{"compound": "hexagonal indium mononitride", "method": "GFN1-xTB (tight binding)", "cell volume per atom [Å³/atom]": 17.4, "measured": "volume 15.39 Å³/atom (diffraction)"}
{"compound": "W2MoGe3Si3", "space_group": "I4mm", "system": "-1% biaxial strain in the (001) plane", "method": "DFT (PBEsol)", "cell volume per atom [Å³/atom]": 13.9}
{"compound": "PrCuAl3", "space_group": "I4mm", "method": "CHGNet 0.3.0 (machine-learned potential)", "cell volume per atom [Å³/atom]": 19.4}
{"compound": "TiMoNb3Ru5", "space_group": "Pm", "method": "DFT (PBE)", "cell volume per atom [Å³/atom]": 15.5}
{"compound": "FeCo", "space_group": "R-3m", "method": "DFT (PBE)", "cell volume per atom [Å³/atom]": 11.5, "measured": "FeCo (Pm-3m): volume 11.66 Å³/atom (diffraction)"}
{"compound": "SiO2 (silicon(IV) oxide)", "space_group": "Ima2", "method": "PBE+D3", "remark": "doubtful: it relaxed to a cell whose proportions differ from the given one's by over 8%", "cell volume per atom [Å³/atom]": 16.8, "measured": "SiO2 (P3121): volume 12.62 Å³/atom (diffraction)"}
{"compound": "NbMo", "space_group": "Cmmm", "system": "+3% biaxial strain in the (100) plane", "method": "DFT (PBEsol)", "cell volume per atom [Å³/atom]": 16.9}
{"compound": "SnSi2Ge3", "space_group": "P3m1", "system": "+2.4% uniaxial strain along [1-100]", "method": "DFT (PBEsol)", "cell volume per atom [Å³/atom]": 24.0}